First-principles data

DFT (r2SCAN) run on Co5Au [P4/nmm] finished: formation energy from the elements = 0.05 eV atom⁻¹
DFT (r2SCAN) run on A15 Zr3Au [Pm-3n] finished: ρ = 9.35 g cm⁻³, E_hull (compound itself excluded from the hull) = -37 meV per atom, cohesive energy (E_coh) = 5.50 eV atom⁻¹, total density of states (TDOS) at EF = 0.92 per eV per atom
DFT (r2SCAN) run on FeRuAl2 [Fm-3m], no spin finished: calculated band gap = 0.00 eV
DFT (r2SCAN) run on NiTiS3 [R-3] finished: maximum on-site magnetic moment = 1.28 Bohr magnetons, magnetization = 0.00 T, FM stabilisation energy against the most favourable competing order = -26.7 meV per magnetic atom
DFT (r2SCAN) run on FeOs2O6 [P4_2/mnm] finished: maximum on-site magnetic moment = 3.65 Bohr magnetons, magnetization = 0.00 T, absolute spin polarisation at the Fermi level = 0.0 %, FM stabilisation energy against the most favourable competing order = -64 meV per magnetic atom
r²SCAN+U run on NiNb2O6 [Pbcn] finished: calculated smallest direct band-gap energy Eg,dir = 3.54 eV; vs measured: band gap 2.2 eV (columbite-type orthorhombic)
r²SCAN+U, with Eu²⁺ and U = 5 eV run on Eu2ZnH4I2 [C2] finished: lowest-lying empty 4f level position calculated with r2SCAN + Hubbard U = 10.7 eV, top of the occupied 4f states (r2SCAN+U) = 0.4 eV
DFT (PBE) run on V5Si3O [P6_3/mcm] finished: formation energy from the elements = -0.85 eV atom⁻¹
HSEsol run on CuCd2InSe4 [I-42m] finished: calculated band gap = 1.01 eV; vs measured: CuCd2InSe4 (alloy, F-43m): band gap 1.05 eV
r²SCAN+rVV10 run on UMoO5 [P222_1] finished: magnetization M = 0.00 Bohr magnetons per atom
DFT (PBE) run on Cs2HgSn [Cmcm] finished: atomic volume = 48.5 Å^3/atom
r²SCAN+U run on FeMoTeO6 [P21212] finished: smaller of the donor d-orbital contribution to the VBM and the acceptor d-orbital contribution to the CBM = 48 %